Computed values

compound; symmetry; expt.; theory; result
cotunnite-type barium bromide chloride; -; BaBrCl (Pnma): density 4.5 g/cm³ (Eu-doped); r²SCAN+D3; "theoretical density 4.51 g/cc; energy above the convex hull of competing phases -20 meV atom⁻¹"
HfS2 (hafnium disulfide); Pnma, #62; HfS2 (P-3m1): electronic permittivity 6.2 (in the basal plane); DFT (r2SCAN); high-frequency dielectric constant ε∞ 11.16
AlSrGeH; P3m1, #156; -; hybrid DFT (HSE06); V/N 19.4 Å3/atom
K3Na3NO2Br5; P1, #1; -; DFT (r2SCAN); energy above the convex hull of competing phases 39 meV atom⁻¹
Pb2TmNa; P4/mmm, #123; -; DFT (r2SCAN); formation enthalpy -0.41 eV atom⁻¹
ZnNaRbTe2; C2/c, #15; -; hybrid DFT (HSE06); theoretical bandgap energy 2.72 eV
AuKTe2; P4/mbm, #127; -; r²SCAN+rVV10; "separation ΔE between the top valence band and the next lower band at the hole band edge 0.18 eV; smallest splitting between the lowest and next conduction bands near the conduction band minimum 0.00 eV; smallest separation ΔE_min to the next band for near-edge hole states 0.12 eV; max(⟨me*⟩, ⟨mh*⟩) 1.10 m0; electron–hole directional contrast 100.0"
Zn2NiLi6Ge3; Imm2, #44; -; DFT (r2SCAN); intermediate principal plasma energy normalized to the largest 0.96